Computed values

Crystal	Space group	System	Method	Remark	Result	experiment
orthorhombic Ba$_{4}$BiI$_{5}$ (barium bismuth iodide)	#71	(100)-oriented surface, 10.3 Å thick	r2SCAN	-	electron affinity (EA) 2.2 eV	-
tetragonal intermetallic Ti$_{3}$Co$_{2}$	#123	(110)-oriented surface, 8.3 Å thick	r2SCAN	doubtful: two programs disagree under PBEsol	magnetic moment 0.1 μB/atom	-
chalcopyrite GaLiTe$_{2}$	-	-	PBEsol	-	reciprocal of the direction-averaged inverse hole effective mass 0.332 m_e	-
tetragonal intermetallic Au$_{2}$AgSn	#123	-	r2SCAN	-	lattice constant a 3.655 Å; lattice constant c 5.778 Å	-
monoclinic ordered Mg$_{0.5}$Cd$_{0.5}$Se$_{0.5}$Te$_{0.5}$	#9	-	PBEsol	-	calculated E$_{g}$ (direct) 1.359 eV	-
Ag2CdSiS4	I-42m	(100) surface, 8.3 Å film	HSE06	-	electron affinity (EA) 5.3 eV	-
trigonal ordered TaMoS$_{2.5}$Se$_{1.5}$	#156	neutral S$_{\mathrm{Se}}$ (site 2 of 3), 48-atom supercell, referenced to the pure elements	LDA	doubtful: it includes the strain energy of another functional's geometry	formation energy -0.6 eV	-
monoclinic RbSnCl$_{3}$ (rubidium tin chloride)	#11	(100)-oriented surface, 11.0 Å thick	HSE06	-	calculated E$_{g}$ (direct) 4.332 eV	-
trigonal CuBaO$_{6}$I	#149	neutral Li$_{\mathrm{i}}$, 54-atom host supercell	r²SCAN+rVV10	-	total spin moment per cell 11 μB; maximum atom-resolved spin moment 0.998 μB	-
rhombohedral AgInSe$_{2}$ (silver indium selenide)	#166	-	PBEsol	-	volume per atom 22 A^3/atom	AgInSe2 (I-42d): volume 27.27 Å³/atom (diffraction)
triclinic MgV$_{4}$O$_{10}$ (magnesium vanadium oxide)	#2	neutral Vac$_{\mathrm{O}}$ (site 3 of 5), 30-atom host supercell	r²SCAN+D3(BJ)-ATM	-	total spin moment per cell 6 μB; maximum atom-resolved spin moment 1.465 μB	-
tetragonal VWSi$_{4}$ (vanadium tungsten silicide)	#123	Ge$_{\mathrm{Si}}$ (next to 5 Si, 1 V and 4 W), 1 of 16 replaced	r2SCAN	-	lattice constant a 3.176 Å; lattice constant c 7.796 Å; average nearest-neighbor distance at the 10-coordinate dopant site 2.635 Å; change in average atomic volume 0.825 %	-
monoclinic Tm$_{2}$Si$_{2}$O$_{7}$	#12	-	HSE06	not the ground state	magnetic moment 0.4 μB/atom	-
orthorhombic Sc$_{6}$Zn$_{5}$Si (scandium zinc silicide)	#65	(010)-oriented surface, 7.0 Å thick	PBEsol	-	γ$_{surf}$ 1.5 J/m^2	-
tetragonal intermetallic MgSc$_{5}$Ir$_{4}$	#123	-	HSE06	-	calculated band gap 0.0 eV	-
orthorhombic Pd$_{2}$PtGe$_{2}$ (palladium platinum germanide)	#36	(010)-oriented surface, 13.6 Å thick	MS-B86bl	-	work function 4.4 eV	-